Simulation summary

As measured, unstrained MgTe (P63mc) has a volume of 33.00 Å³/atom (diffraction). Within vdW-DF, MgTe (magnesium telluride) (R-3m, rhombohedral) (under uniaxial strain of -1% in the [11-20] direction) is found to have a volume of 36 Å3/atom.
AlNb2W3 (P4/mmm) was studied in PET-MAD-S 1.6 (machine-learned potential), where its volume equals 16 Å3/atom.
Measurements on Ni (Fm-3m) find a volume of 10.94 Å³/atom (diffraction). Within EAM (force field), Ni (Pm-3n) is found to have a volume of 11 Å3/atom.
MgNiP (P63/mmc, hexagonal) was studied in MS-B86bl, where its volume equals 15 Å3/atom.
HfNiZn2 (F-43m, cubic) was studied in MACE-MPA-0 (machine-learned potential), where its volume equals 15 Å3/atom.
Fe3Rh (Pm-3m, cubic) was studied in HSE (remark: not the ground state), where its volume equals 13 Å3/atom.
Within PET-MAD-S 1.6 (machine-learned potential), TiW3 (P4/mmm, tetragonal) is found to have a volume of 16 Å3/atom.
Measurements on Na3Sb (P63/mmc) find a volume of 29.48 Å³/atom (diffraction). Within WC, hexagonal Na3Sb (P63/mmc) is found to have a volume of 29 Å3/atom.
AuGa5 (P-62m, hexagonal) was studied in GGA-PBEsol, where its volume equals 18 Å3/atom.
In experiments on FeN (F-43m), the volume is 9.99 Å³/atom (diffraction). Within HSE, FeN (iron mononitride) (I4/mmm, tetragonal) is found to have a volume of 9 Å3/atom.
Within PET-MAD-S 1.6 (machine-learned potential), B4GaN4P (R3m, rhombohedral) is found to have a volume of 8 Å3/atom.
Rb2ZrClI3Br2 (Cm) was studied in r²SCAN, where its volume equals 39 Å3/atom.
LaAuZn2Ga (I4mm) was studied in r2SCAN+rVV10+SOC, where its volume equals 20 Å3/atom.
Within GGA-PBEsol, Al2Ga3N4P (R3m, rhombohedral) (under biaxial strain of -0.5% in the (10-10) plane) is found to have a volume of 12 Å3/atom.
Cu2HgSSe3Ti (Cm, monoclinic) was studied in GGA-PBEsol, where its volume equals 22 Å3/atom.
Within r²SCAN, GeHf2O8Sn (I-4m2, tetragonal) is found to have a volume of 12 Å3/atom.
AlCu4GaS6 (Cm, monoclinic) (under biaxial strain of +1.2% in the (001) plane) was studied in PET-OMAD-S (machine-learned potential), where its volume equals 18 Å3/atom.
Within DFT-LDA, BiKLi2 (Pmmn, orthorhombic) is found to have a volume of 27 Å3/atom.
F3Ge3O4P (P1, triclinic) was studied in GGA-PBEsol (remark: doubtful), where its volume equals 17 Å3/atom.
Sr2Li2HfSe5 (C2/m) was studied in rev-vdW-DF2, where its volume equals 25 Å3/atom.
Within r²SCAN, MgNOSc (P4/mmm, tetragonal) is found to have a volume of 11 Å3/atom.
Ge3Si (P3m1) (+1% biaxial strain in the (0001) plane) was studied in GFN1-xTB (tight binding), where its volume equals 24 Å3/atom.
NaPZn (P63/mmc, hexagonal) was studied in GGA-PBEsol, where its volume equals 20 Å3/atom.
Sb4Y2Zn (P-4m2, tetragonal) was studied in optPBE-vdW, where its volume equals 27 Å3/atom.
Within GGA-PBEsol, BaGe3Pd (I4mm, tetragonal) is found to have a volume of 21 Å3/atom.
Within HSE, Ta2W2Mo (I4mm) (+3% uniaxial strain along [100]) is found to have a volume of 17 Å3/atom.
Cd3S3Se2Zn2 (R3m, rhombohedral) was studied in r²SCAN, where its volume equals 24 Å3/atom.
NbS2Se2Sn (P-6m2, hexagonal) was studied in rVV10, where its volume equals 23 Å3/atom.
Al3As7Ga3In (R3m, rhombohedral) was studied in PET-OMAD-S (machine-learned potential), where its volume equals 24 Å3/atom.
Li2MgCdP2 (P-4m2) was studied in revTPSS, where its volume equals 18 Å3/atom.
Within HISS, CaInGeH (P3m1) is found to have a volume of 20 Å3/atom.
Measurements on GaAsO4 (P3121) find a volume of 13.61 Å³/atom (173 K, diffraction). Within GGA-PBEsol, GaAsO4 (gallium arsenate) (C2221, orthorhombic) is found to have a volume of 15 Å3/atom.